First-principles data

According to AM05, Al2 Fe1 Ir2 Pd1 Ti2 (space group P-4m2, tetragonal) ((001) plane strained biaxially by +1%) has a calculated bandgap energy of 0.00 eV. According to LDA+SOC, Al1 Au1 Sr2 (space group Amm2, orthorhombic) has a near-Fermi-level density of states (DOS, window half-width ≈ 0.2 eV) of 0.784 states/eV per atom and a mean magnitude of the group velocity on the Fermi surface of 3.391 10⁵ m/s. At the LAK level, O2 P2 S1 (space group P-3m1, trigonal) shows a V/N of 16.9 A^3/atom. At the r²SCAN level, MgAgP (space group P4/nmm) shows a formation energy of -0.33 eV atom⁻¹. At the LMBJ level, ordered InP0.2Sb0.8 (space group I-4, tetragonal) shows a me* of 0.03 m₀. According to HSE, AgMnO2 (space group C2/m) (remark: not the ground state) has a calculated bandgap energy of 1.90 eV. Experimentally, it has a band gap of 1.43 eV (powder, indirect optical transition). At the TM level, ordered V2Si0.25Ge0.75 (space group P422, tetragonal) shows a formation energy of -0.36 eV atom⁻¹. At the LDA level, SnGeSi2O8 (space group Cmm2) shows a formation energy of -2.53 eV atom⁻¹.